Computed values

Calculations on LiScF4 (I41/a) with DFT-r2SCAN yield a computed direct gap E$_g$^dir of 7.01 eV.
Calculations on InGaSe2 (P63mc) with r2SCAN+rVV10 with independent particles and HSE06's gap, where absorption reaches 1 per μm yield an optical absorption edge taken at α = 1 μm⁻¹ of 1.40 eV.
Calculations on CaO with the Bethe-Salpeter equation (on r2SCAN's bands, from G0W0's gap) yield a computed energy of the lowest optically active exciton (with E$_g$ from G0W0) of 6.31 eV.
Calculations on LiCaBi (Pnma) with r2SCAN+rVV10 yield a min. optical phonon freq. of 50 cm-1, a highest optical phonon frequency for q → 0 including the nonanalytic term of 352 cm-1 and a frequency of Ca vibrating in phase with its periodic images of 156 cm-1.
With DFT-r2SCAN, we obtain for AgSbSe2 (R-3m) a mass per unit volume of 6.75 g/cm^3, an energy above the convex hull of competing phases of 31 meV per atom and a cohesive energy of the solid of 2.83 eV/atom. In experiments on it, the density is 6.6 g/cm³ (rhombohedral).
With r2SCAN+rVV10, we obtain for Na$_2$ZrCl$_6$ (P2$_1$2$_1$2$_1$, no. 19) a formation energy per atom of -2.19 eV/atom. Measurements on Na2ZrCl6 (P-3m1) find a formation enthalpy of -1835 kJ/mol, or -2.113 eV/atom (298 K).
With r2SCAN+rVV10, we obtain for AgCuLu2Te4 (P-4) a cell volume per atom of 27.3 Å³/atom.
Calculations on epsilon-VO(PO4) (Cc) with TASK yield a computed E$_g$^dir − E$_g$ (TASK) of 0.03 eV.
With DFT-r2SCAN, we obtain for Ti2TaN3 (P-3m1) a mass per unit volume of 8.93 g/cm^3, an energy above the convex hull of competing phases of 107 meV per atom, a cohesive energy of the solid of 6.92 eV/atom and a DOS(E$_F$) of 0.42 per eV per atom.
With DFT-PBEsol, we obtain for LiIr (P$\bar{6}$m2, no. 187) a magnetic moment per atom of 0.00 μB per atom.
With a learned potential, at 300 K with vibrations, on a structure that the potential relaxed and DFT didn't, we obtain for In$_4$Te$_3$ (I$\bar{4}$3d, no. 220) a finite-temperature volume V at 300 K (MLIP, vibrations included) of 30.16 Å³/atom. Experiment gives In4Te3 (Pnnm) a volume of 31.62 Å³/atom (diffraction).
Calculations on BaTl2In2 (I4/mmm) with DFT-r2SCAN yield a cell volume per atom of 31.8 Å³/atom.
With DFT-r2SCAN, we obtain for CuNbCl6 (R-3) a cell volume per atom of 22.6 Å³/atom.
With PBEsol, harmonic, we obtain for K$_2$NaP (Cmcm, no. 63) (element: Na) a 1D u$_{rms}$ (Na, 298 K, PBEsol) of 0.203 Å.
With a learned potential, quasi-harmonic to first order, on a structure that the potential relaxed and DFT didn't, we obtain for La3Te4 (I-43d) a mean linear thermal expansivity at 300 K calculated with a machine-learned force field (MLFF) of 14.9 10⁻⁶/K, a MLIP-predicted mean CLTE, 300 K to 1000 K of 15.1 10⁻⁶/K, a Grüneisen parameter γ at 300 K (MLIP) of 2.06, a MLIP-predicted isochoric thermal pressure coefficient at 300 K of 2.66 MPa/K, an α$_a$(300 K) from a machine-learned interatomic potential of 14.9 10⁻⁶/K and an α$_b$ (300 K, MLIP) of 14.9 10⁻⁶/K. Experiment gives La3Te4 (I-43d) a Grüneisen parameter of 1.76 (295 K, experimental thermodynamic value from Delaire et al. 2009).
Calculations on CdZnSb4 (F222) with r2SCAN+rVV10 yield a magnetic moment per atom of 0.00 μB per atom.
Calculations on La$_3$NiN$_3$ (P4/mmm, no. 123) with DFT-r2SCAN yield a mass per unit volume of 6.99 g/cm^3, a cohesive energy of the solid of 5.72 eV/atom and a DOS(E$_F$) of 0.272 per eV per atom.
With r2SCAN+rVV10, we obtain for K$_3$AcI$_6$ (C2, no. 5) a magnetic moment per atom of 0.00 μB per atom.
Calculations on CaFeO$_3$ (R$\bar{3}$c, no. 167) with r2SCAN+U yield a formation energy per atom of -2.22 eV/atom.
Calculations on Hf$_2$NF$_2$ (P$\bar{3}$m1, no. 164) with r2SCAN+rVV10 yield a magnetic moment per atom of 0.00 μB per atom.
With DFT-HSE06, we obtain for NiO2 (R-3m) a computed direct gap E$_g$^dir of 2.91 eV.
With r2SCAN+rVV10, we obtain for NaW3O9 (Cmmm) a mass per unit volume of 7.16 g/cm^3, an energy above the convex hull of competing phases of 4 meV per atom, a cohesive energy of the solid of 6.35 eV/atom and a DOS(E$_F$) of 0.13 per eV per atom.
With phonons alone in PBEsol, at 300 K, we obtain for LiPd$_2$H (I4/mmm, no. 139) an electron mean free path λ (300 K) of 23.7 nm.
With DFT-r2SCAN, we obtain for Nb$_4$CrGe$_3$ (I4/mcm, no. 140) a mass per unit volume of 8.27 g/cm^3, an energy above the convex hull of competing phases of -15 meV per atom, a cohesive energy of the solid of 5.57 eV/atom and a DOS(E$_F$) of 0.50 per eV per atom.